First-principles data

Task: estimate the DFT-HSE06 result for ScYNa₂O₄ (I4̄m2).
Answer: calculated band gap 5.56 eV

Q: What does DFT-HSE06 give for LiSb3O8 (P2)?
A: The calculated least direct gap is 3.36 eV, the density is 6.26 g/cm³ and the energy above competing phases is 19 meV/atom.

Experiment gives As (R-3m) a volume of 21.52 Å³/atom (299 K, diffraction).
Q: What does DFT-r2SCAN give for As (Pm3̄m)?
A: The volume is 19.8 Å³/atom.

Q: What does DFT-r2SCAN give for VAs₂ (C2/m)?
A: The magnetic moment is 0.00 μB/atom.

Task: estimate the r2SCAN+U result for Cu2TiF7 (P21).
Answer: volume 12.6 Å³/atom

Q: What does DFT-r2SCAN give for Co₅CeP₃ (P4/mmm)?
A: The volume is 13.0 Å³/atom.

As measured, TlAgSe (TiNiSi type, Pnma) has a density of 8.93 g/cm³ (X-ray diffraction).
Q: What does r2SCANh give for TlAgSe (P4/nmm)?
A: The calculated least direct gap is 1.49 eV and the density is 8.36 g/cm³.

Q: What does DFT-r2SCAN give for SnMnFe₂ (Cmcm)?
A: The density is 8.13 g/cm³, the energy above competing phases is 69 meV/atom, the cohesive energy is 3.91 eV/atom and the states at Fermi level is 0.76 per eV per atom.

Q: What does r2SCAN+U give for Cs₂Mn₂O₉Se₂ (R3m)?
A: The density is 4.63 g/cm³.

Q: What does DFT-PBE give for CuBa₃KO₄ (I4mm)?
A: The share of O p in the valence edge is 54 % and the share of Cu d in the valence edge is 41 %.

Task: estimate the DFT-r2SCAN result for Fe₂CuO₄ (Cm).
Answer: volume 10.5 Å³/atom

In the lab, FeCrAs (P-62m) shows an ordered moment of 1.11 μB (single crystal, for Cr, 2.5 K, single-crystal neutron diffraction).
Q: What does DFT-PBE give for FeCrAs (P6̄2m)?
A: The largest atomic moment is 2.46 μB, the magnetisation is 0.00 T, the size of the spin polarisation at Fermi level is 0.0 % and the lead of parallel spins over the best other order is -56 meV per magnetic atom.

Task: estimate the DFT-r2SCAN result for RhCsF₄ (I4/mcm).
Answer: density 5.23 g/cm³ and cohesive energy 3.87 eV/atom

Q: What does r2SCAN linear response give for Sr2CrOsO6 (Fm-3m) (transition: Curie)?
A: The Curie-Weiss temperature by linear response is -954 K and the magnon bandwidth by linear response is 178 meV.

Q: What does DFT-r2SCAN give for Fe6NiZnC (I-4m2)?
A: The formation energy is 0.10 eV/atom.

Task: estimate the DFT-r2SCAN result for InNa₅O₄ (P2₁2₁2).
Answer: formation energy -1.54 eV/atom